Computed values

## YF3 [Pm-3m]
r2SCAN results
optical permittivity ε_opt: 1.89
phonon contribution to the static permittivity: 4.14
RI: 1.37
birefringence magnitude: 0.000
reflectivity below the band gap: 0.025
optical polarizability: 4.50 Å³ per formula unit
experiment: YF3 (Pnma): electronic permittivity 2.289 (along a, 295 K, polarized infrared reflectance), refractive index 1.46 (at 2500 nm)

## CaAl2O(BO3)2 [R-3c]
r2SCAN results
optical permittivity ε_opt: 2.40
phonon contribution to the static permittivity: 3.15
RI: 1.55
birefringence magnitude: 0.071
reflectivity below the band gap: 0.046
optical polarizability: 11.9 Å³ per formula unit

## Ba2TiO4 [I4/mmm]
HSE06 results
optical permittivity ε_opt: 4.40
RI: 2.10
birefringence magnitude: 0.034
reflectivity below the band gap: 0.126
optical polarizability: 13.6 Å³ per formula unit
experiment: Ba2TiO4 (P21/c): refractive index 1.954 (at 589 nm, greatest principal value)

## PbFCl-type NdSF
r2SCAN results
optical permittivity ε_opt: 5.34
phonon contribution to the static permittivity: 9.58
RI: 2.31
birefringence magnitude: 0.270
reflectivity below the band gap: 0.157
optical polarizability: 7.62 Å³ per formula unit
experiment: refractive index 2.04 (tetragonal, PbFCl type, least principal value, immersion)

## CuSn(PO4)2 [P21/m]
HSE06 results
optical permittivity ε_opt: 2.95
RI: 1.72
birefringence magnitude: 0.083
reflectivity below the band gap: 0.070
optical polarizability: 13.6 Å³ per formula unit

## AgInMo2O8 [P-3m1]
r2SCAN results
remark: has imaginary modes
optical permittivity ε_opt: 3.49
RI: 1.87
birefringence magnitude: 0.128
reflectivity below the band gap: 0.092
optical polarizability: 20.8 Å³ per formula unit
highest longitudinal-optic (LO) polar mode frequency: 984 cm-1

## YCuW2O8 [P-1]
HSE06 results
optical permittivity ε_opt: 4.36
RI: 2.09
birefringence magnitude: 0.198
reflectivity below the band gap: 0.124
optical polarizability: 19.5 Å³ per formula unit

## Sr(H2PO2)2 [C2/c]
r2SCAN and r2SCAN+rVV10 results
optical permittivity ε_opt: 2.66
phonon contribution to the static permittivity: 2.22
RI: 1.63
birefringence magnitude: 0.018
reflectivity below the band gap: 0.057
optical polarizability: 11.2 Å³ per formula unit

## spinel ZnFe2O4
r2SCAN+U and HSE06 results
optical permittivity ε_opt: 4.76
phonon contribution to the static permittivity: 10.4
RI: 2.18
birefringence magnitude: 0.000
reflectivity below the band gap: 0.138
optical polarizability: 10.0 Å³ per formula unit
experiment: refractive index 2.36 (franklinite, at 671 nm, approximate, Li light, natural mineral)

## LaMoO4 [P4/nbm]
r2SCAN+U and HSE06 results
optical permittivity ε_opt: 4.49
RI: 2.12
birefringence magnitude: 0.052
reflectivity below the band gap: 0.129
optical polarizability: 10.8 Å³ per formula unit
highest longitudinal-optic (LO) polar mode frequency: 853 cm-1

## Y3BeCrS7 [P63]
HSE06 results
optical permittivity ε_opt: 6.57
RI: 2.56
birefringence magnitude: 0.094
reflectivity below the band gap: 0.193
optical polarizability: 37.2 Å³ per formula unit

## SrCrVO5 [C2/c]
HSE06 results
optical permittivity ε_opt: 4.23
RI: 2.06
birefringence magnitude: 0.137
reflectivity below the band gap: 0.119
optical polarizability: 12.7 Å³ per formula unit

## MgGa2SiAs4 [I-42m]
HSE06 results
optical permittivity ε_opt: 9.82
RI: 3.13
birefringence magnitude: 0.038
reflectivity below the band gap: 0.266
optical polarizability: 32.9 Å³ per formula unit

## Mg4MnTe4Se [I-4]
r2SCAN+rVV10 and HSE06 results
optical permittivity ε_opt: 5.05
phonon contribution to the static permittivity: 2.27
RI: 2.25
birefringence magnitude: 0.001
reflectivity below the band gap: 0.148
optical polarizability: 43.0 Å³ per formula unit

## Fe3O2F2 [Pmma]
r2SCAN+U and HSE06 results
remark: has imaginary modes
optical permittivity ε_opt: 3.47
RI: 1.86
birefringence magnitude: 0.108
reflectivity below the band gap: 0.091
optical polarizability: 9.05 Å³ per formula unit
highest longitudinal-optic (LO) polar mode frequency: 647 cm-1

## VCl3 [P-1]
HSE06 results
optical permittivity ε_opt: 3.62
RI: 1.90
birefringence magnitude: 0.224
reflectivity below the band gap: 0.097
optical polarizability: 10.3 Å³ per formula unit

## ZrGeF6 [Fm-3m]
HSE06 results
optical permittivity ε_opt: 2.27
RI: 1.51
birefringence magnitude: 0.000
reflectivity below the band gap: 0.041
optical polarizability: 10.9 Å³ per formula unit

## Na2ZnGeO4 [Pc]
r2SCAN results
optical permittivity ε_opt: 2.88
phonon contribution to the static permittivity: 3.22
RI: 1.70
birefringence magnitude: 0.026
reflectivity below the band gap: 0.067
optical polarizability: 9.73 Å³ per formula unit

## Tb3Cu3Sb4 [I-43d]
r2SCAN results
optical permittivity ε_opt: 22.9
phonon contribution to the static permittivity: 7.43
RI: 4.79
birefringence magnitude: 0.000
reflectivity below the band gap: 0.428
optical polarizability: 45.9 Å³ per formula unit

## Ba3Sc2Ge4O14 [C2]
r2SCAN results
optical permittivity ε_opt: 3.39
phonon contribution to the static permittivity: 9.12
RI: 1.84
birefringence magnitude: 0.038
reflectivity below the band gap: 0.088
optical polarizability: 36.2 Å³ per formula unit

## Ag2Al2TeSe3 [C2]
r2SCAN and r2SCAN+rVV10 results
optical permittivity ε_opt: 6.52
phonon contribution to the static permittivity: 2.20
RI: 2.55
birefringence magnitude: 0.074
reflectivity below the band gap: 0.191
optical polarizability: 31.8 Å³ per formula unit

## Y2ZrS5 [Pnma]
HSE06 results
optical permittivity ε_opt: 7.67
RI: 2.77
birefringence magnitude: 0.058
reflectivity below the band gap: 0.220
optical polarizability: 26.9 Å³ per formula unit

## Sr3Cu2O5 [Immm]
HSE06 results
optical permittivity ε_opt: 4.42
RI: 2.10
birefringence magnitude: 0.381
reflectivity below the band gap: 0.126
optical polarizability: 17.7 Å³ per formula unit

## CrF2 [P21/c]
r2SCAN+U and HSE06 results
optical permittivity ε_opt: 2.42
phonon contribution to the static permittivity: 2.86
RI: 1.56
birefringence magnitude: 0.017
reflectivity below the band gap: 0.047
optical polarizability: 3.01 Å³ per formula unit
experiment: refractive index 1.525 (at 589 nm, greatest principal value)

## K2SrP4O12 [I-4]
r2SCAN results
optical permittivity ε_opt: 2.35
phonon contribution to the static permittivity: 3.55
RI: 1.53
birefringence magnitude: 0.020
reflectivity below the band gap: 0.044
optical polarizability: 20.8 Å³ per formula unit

## TiGeO4 [P21/c]
HSE06 results
optical permittivity ε_opt: 5.00
RI: 2.24
birefringence magnitude: 0.149
reflectivity below the band gap: 0.146
optical polarizability: 8.08 Å³ per formula unit

## Lu2Ge2O7 [C2/m]
r2SCAN results
optical permittivity ε_opt: 3.33
phonon contribution to the static permittivity: 10.3
RI: 1.82
birefringence magnitude: 0.042
reflectivity below the band gap: 0.085
optical polarizability: 15.6 Å³ per formula unit

## P2S7 [P21/c]
r2SCAN and r2SCAN+rVV10 results
optical permittivity ε_opt: 4.95
phonon contribution to the static permittivity: 1.05
RI: 2.23
birefringence magnitude: 0.363
reflectivity below the band gap: 0.144
optical polarizability: 29.9 Å³ per formula unit

## Zn2WO4 [C2/c]
r2SCAN+U results
optical permittivity ε_opt: 6.33
phonon contribution to the static permittivity: 13.3
RI: 2.52
birefringence magnitude: 0.266
reflectivity below the band gap: 0.186
optical polarizability: 14.3 Å³ per formula unit

## Gd4Ga2O9 [P21/c]
HSE06 results
optical permittivity ε_opt: 3.57
RI: 1.89
birefringence magnitude: 0.027
reflectivity below the band gap: 0.095
optical polarizability: 23.9 Å³ per formula unit

## spinel Sn3N4
r2SCAN results
optical permittivity ε_opt: 7.25
phonon contribution to the static permittivity: 8.18
RI: 2.69
birefringence magnitude: 0.000
reflectivity below the band gap: 0.210
optical polarizability: 14.9 Å³ per formula unit

## LaGeBO5 [P31]
HSE06 results
optical permittivity ε_opt: 3.29
RI: 1.81
birefringence magnitude: 0.035
reflectivity below the band gap: 0.084
optical polarizability: 10.1 Å³ per formula unit
experiment: LaGeBO5 (phase not stated): refractive index 1.8391 (single crystal, at 1152.4 nm, along c, 296 K, undoped)